Formula & Space group & Case & experiment & Method & Remark & Result \\
\hline
Ti5Ir3Ga2 & P3m1 & - & - & rev-vdW-DF2 & - & density of states within about 0.2 eV of the Fermi energy 1.090 states/eV per atom \\
intermetallic Nb5Ga6 & Cmmm, orthorhombic & - & - & r²SCAN & - & cell volume per atom 16 Å3/atom \\
intermetallic Mn2Rh5Cu & I4/mmm, tetragonal & pressure: 4 GPa & - & r²SCAN & not the ground state & net magnetic moment μ 0.1 μ_B/atom \\
GeSbF5 & P1, triclinic & - & - & HSEsol & - & calculated min. direct gap 5.507 eV \\
Mg & I4/mmm & - & Mg (P63/mmc): volume = 23.24 Å³/atom (diffraction) & GGA-PBEsol & - & cell volume per atom 22 Å3/atom \\
V2MoS2Se4 & P3m1, trigonal & - & - & HSE & - & maximum atom-resolved spin moment 1.225 μB \\
ilmenite-type ZnGeO3 & - & -0.75% isotropic strain within the (11-20) plane & - & HSE & - & lowest photon energy hν with α ≥ 10 μm⁻¹ 5.675 eV; spectral reflectance at 589 nm 9.657 %; n at 589 nm 1.902; imaginary part of the refractive index at 589 nm 0.000; n at 193 nm 2.171; imaginary part of the refractive index at 193 nm 0.242 \\
Cu2GeS2Te & Imm2, orthorhombic & - & - & GGA-PBEsol & without LO-TO splitting & highest Γ-point phonon frequency 368 cm⁻¹ \\
cadmium copper zinc selenide CdCuZn2Se4 & I-42m, tetragonal & - & - & AM05 & doubtful: it includes the strain energy of another functional's geometry & formation enthalpy -0.5 eV/atom \\
magnesium zinc telluride MgZn6Te7 & R3m, rhombohedral & +1.5% isotropic strain within the (11-20) plane & - & GGA-PBEsol & - & CBM effective mass 0.09 m0 \\
intermetallic Fe5Co2Ni & I4/mmm, tetragonal & +1% isotropic strain within the (001) plane & - & BEEF-vdW & - & net magnetic moment μ 2.2 μ_B/atom \\
Mg2ZnSe2Te & I-4m2, tetragonal & - & - & r²SCAN & - & cell volume per atom 27 Å3/atom \\
CsCl-type CsBr & Pm-3m, cubic & -2.4% equibiaxial strain in (110), other strain components zero & - & vdW-DF2 & - & strain energy 6.263 meV atom⁻¹; ⟨σ∥⟩ (tension positive) -1.046 GPa \\
intermetallic SrAuIn & Pnma, orthorhombic & +2.25% equibiaxial strain in (001), other strain components zero & - & r²SCAN & - & density of states within about 0.4 eV of the Fermi energy 0.488 states/eV per atom; strain energy 9.192 meV atom⁻¹; ⟨σ∥⟩ (tension positive) 2.334 GPa \\
C2F3N & P2_1/c, monoclinic & pressure: 1.5 GPa & - & HSE06+D3(BJ) & - & calculated min. direct gap 8.615 eV \\
intermetallic Sc5Ir4Pd & P4/mmm, tetragonal & - & - & optB86b-vdW & - & density of states within about 0.2 eV of the Fermi energy 0.310 states/eV per atom \\
magnesium cadmium mercury telluride MgCd2Hg2Te5 & Imm2, orthorhombic & +1.5% isotropic strain within the (001) plane & - & HSE & - & calculated E_gap 1.0 eV \\
intermetallic Fe5CoZn2 & Pbam, orthorhombic & - & - & PBEsol+DMFT & - & maximum dynamically screened moment of a d shell in the paramagnetic state 2.008 μB; highest instantaneous on-site magnetic moment of the d electrons 2.429 μB \\
CaSr3Pd & I4mm & on the lattice of BaSr3Pd & - & r²SCAN & - & density of states within about 0.2 eV of the Fermi energy 0.736 states/eV per atom; modulus of rigidity (Hill average) 9.69 GPa; VRH Young's modulus 23.04 GPa; elastic tensor component C11 30.16 GPa; elastic tensor component C12 8.77 GPa; elastic tensor component C13 5.22 GPa \\
V3Hf3GeSi2 & P-62m, hexagonal & - & - & GAM & - & cell volume per atom 16 Å3/atom \\
intermetallic CrRhPtPd & P4mm, tetragonal & - & - & PET-OMat-S (machine-learned potential) & - & formation enthalpy -0.1 eV/atom \\
Hf4Si2AsS & P-6m2, hexagonal & - & - & GGA-PBEsol & doubtful & n at 589 nm 2.890; imaginary part of the refractive index at 589 nm 2.558 \\
fcc Fe & Fm-3m & - & volume = 11.58 Å³/atom (diffraction) & DFT-LDA & - & cell volume per atom 10 Å3/atom \\
lanthanum iron iridium germanide La2FeIr4Ge3 & P-4m2, tetragonal & - & - & PBEsol+DMFT & not the ground state & maximum dynamically screened moment of a d shell in the paramagnetic state 2.235 μB; highest instantaneous on-site magnetic moment of the d electrons 2.575 μB \\